Computed values

| crystal | space group | method | V/N [Å^3/atom] | expt. |
|---|---|---|---|---|
| MoTeSe | R3m, #160 | r2SCAN+rVV10 | 23.1 | - |
| CaPdH2 | P4/mmm, #123 | r2SCANh | 12.0 | - |
| CaBiF7 | Imma, #74 | HSE06 | 22.8 | - |
| rhombohedral perovskite cesium germanium iodide | - | r2SCAN+rVV10 | 42.0 | volume = 42.79 Å³/atom (293 K, diffraction) |
| La2Ti2O5Se2 | I4/mmm, #139 | HSE06 | 16.9 | - |
| Nb3N2 | R-3c, #167 | r²SCAN | 12.4 | - |
| Fe3Pd | Fm-3m, #225 | r²SCAN | 12.9 | Fe3Pd (Pm-3m): volume = 13.91 Å³/atom (diffraction) |
| CuSBr | P21/c, #14 | r2SCAN+D4 | 23.9 | - |
| barium fluoride | P21/m, #11 | PBE | 18.9 | BaF2 (Fm-3m): volume = 19.86 Å³/atom (diffraction) |
| Mn2FeO3 | C2/m, #12 | r2SCAN+U | 10.7 | - |
| Sc2Ru5B4 | Pbam, #55 | r²SCAN | 11.5 | - |
| ScMnRh4Sb2 | R-3m | r²SCAN | 16.1 | - |
| MgFe3O2(PO4)2 | P21/c, #14 | r2SCAN+U | 11.1 | - |
| SmNiBi | F-43m, #216 | PBEsol | 22.5 | - |
| TaTe5 | Cmcm, #63 | PBE | 34.7 | - |
| Rh2Sn | P63/mmc, #194 | r²SCAN | 15.8 | Rh2Sn (Pnma): volume = 15.94 Å³/atom (diffraction) |
| NiBe2Al | Fm-3m, #225 | PBE | 10.1 | - |
| KIn(SO4)2 | R-3, #148 | r²SCAN | 13.7 | - |
| CsAg2F5 | C2/c, #15 | r²SCAN | 18.5 | - |
| Ra2LaBiO6 | C2/m, #12 | r²SCAN | 17.6 | - |
| Ta5OsB4 | P4/mnc, #128 | PBE | 12.3 | - |
| K2BiFeO6 | Fm-3m, #225 | r²SCAN | 12.7 | - |
| copper(I) perrhenate | C2/c, #15 | r²SCAN | 12.2 | - |
| Li2BeCO4 | I-4 | r²SCAN | 7.5 | - |